Simulation summary

- L10 NiPt, +1.2% (100) biaxial strain: DFT-LDA electronic density of states near the Fermi level (within about 0.2 eV) 1.933 states/eV per atom, mean carrier speed at the Fermi energy 2.816 10⁵ m/s, maximum site-projected spin moment 0.000 Bohr magnetons, spin polarization near the Fermi level -30.77 % [expt.: unstrained Ni0.5Pt0.5 (alloy, Fm-3m): ordered moment 0.28 μB (for Ni, magnetic diffuse neutron scattering)]
- Ta₄VMn₅ [P4/mmm, No. 123], +1% (001) biaxial strain: optB88-vdW electronic density of states near the Fermi level (within about 0.2 eV) 0.312 states/eV per atom
- Sn₃S₄Te₂ [P3m1, No. 156], same cell size and shape as Zr₃S₄Te₂: MS2 electronic density of states near the Fermi level (within about 0.2 eV) 0.248 states/eV per atom
- simple cubic Sb: GGA-PBEsol electronic density of states near the Fermi level (within about 0.2 eV) 0.499 states/eV per atom, mean carrier speed at the Fermi energy 15.81 10⁵ m/s
- W₃Pd₂ [I4/mmm, No. 139]: DFT-LDA electronic density of states near the Fermi level (within about 0.2 eV) 0.750 states/eV per atom
- Nb₃WFe₂ [P4/mmm, No. 123]: AM05 electronic density of states near the Fermi level (within about 0.2 eV) 0.936 states/eV per atom, spin polarization near the Fermi level 27.02 %, maximum site-projected spin moment 1.082 Bohr magnetons
- Sr₂Cu₃O₅ [Cmmm, No. 65], (010) plane strained biaxially by +2%, remaining dimensions unchanged: BLYP electronic density of states near the Fermi level (within about 0.2 eV) 0.324 states/eV per atom
- α-Ta₂C: GGA-PBEsol electronic density of states near the Fermi level (within about 0.2 eV) 0.242 states/eV per atom
- Ba₃Ag₂P₄ [C2/m, No. 12]: GGA-PBEsol (remark: doubtful) electronic density of states near the Fermi level (within about 0.2 eV) 0.326 states/eV per atom
- Sc₃AlO [Pm3̄m, No. 221]: DFT-LDA electronic density of states near the Fermi level (within about 0.2 eV) 0.589 states/eV per atom, G_Hill 77.52 GPa, Hill Young's modulus EH 190.4 GPa, C11 219.6 GPa, C12 65.18 GPa, C44 77.75 GPa
- FeCoAl₂ [P4/mmm, No. 123]: DFT-LDA electronic density of states near the Fermi level (within about 0.2 eV) 0.747 states/eV per atom, mean carrier speed at the Fermi energy 2.837 10⁵ m/s, spin polarization near the Fermi level -54.42 %, maximum site-projected spin moment 0.566 Bohr magnetons
- Hf₅MoRu₄ [P4/mmm, No. 123]: optB88-vdW electronic density of states near the Fermi level (within about 0.2 eV) 0.479 states/eV per atom